Simulation summary

Cu₃PaS₄ (space group P4̄3m); HSE06 hybrid DFT; calculated minimum vertical gap between the valence and conduction bands 1.52 eV
Lu₆WO₁₂ (space group R3̄); HSE06 hybrid DFT; calculated minimum vertical gap between the valence and conduction bands 4.42 eV
RaSeS (space group C2/m); HSE06 hybrid DFT; calculated minimum vertical gap between the valence and conduction bands 2.03 eV
SrOsO₅ (space group Pbcm); HSE06 hybrid DFT; calculated minimum vertical gap between the valence and conduction bands 2.61 eV
ThTeF₂ (space group P2₁/m); HSE06 hybrid DFT; calculated minimum vertical gap between the valence and conduction bands 2.44 eV
HgAl₂S₄ (space group Fd3̄m); HSE06 hybrid DFT; calculated minimum vertical gap between the valence and conduction bands 2.37 eV
Ca₄P₂O (space group I4/mmm); r2SCAN meta-GGA; calculated minimum vertical gap between the valence and conduction bands 1.86 eV
MgIn₂Se₄ (space group P2₁/m); HSE06+D3; calculated minimum vertical gap between the valence and conduction bands 1.95 eV; volumetric mass density 5.13 g/cm^3; energy relative to competing phases 33 meV atom⁻¹
Zr2Pt2GaSb (space group I-42d); r2SCAN meta-GGA; calculated minimum vertical gap between the valence and conduction bands 1.21 eV
Cs₂Zn₃S₄ (space group C222); HSE06 hybrid DFT; calculated minimum vertical gap between the valence and conduction bands 3.67 eV
NaTa(BO₃)₂ (space group R3̄); HSE06 hybrid DFT; calculated minimum vertical gap between the valence and conduction bands 6.01 eV
YCl₃ (space group C2/m); HSE06 hybrid DFT; calculated minimum vertical gap between the valence and conduction bands 6.13 eV
Ca₂CdAs₂ (space group Cmc2₁); HSE06 hybrid DFT; calculated minimum vertical gap between the valence and conduction bands 1.58 eV; vs measured: band gap = 1.0 eV (UV/vis absorption)
KPbOF (space group P4/nmm); HSE06+D3; calculated minimum vertical gap between the valence and conduction bands 4.13 eV; volumetric mass density 5.38 g/cm^3; energy relative to competing phases 106 meV atom⁻¹
NaBaHO (space group P4/mmm); HSE06 hybrid DFT; calculated minimum vertical gap between the valence and conduction bands 3.42 eV
Ba₂TeF₂ (space group P3̄m1); r2SCAN+rVV10; calculated minimum vertical gap between the valence and conduction bands 2.36 eV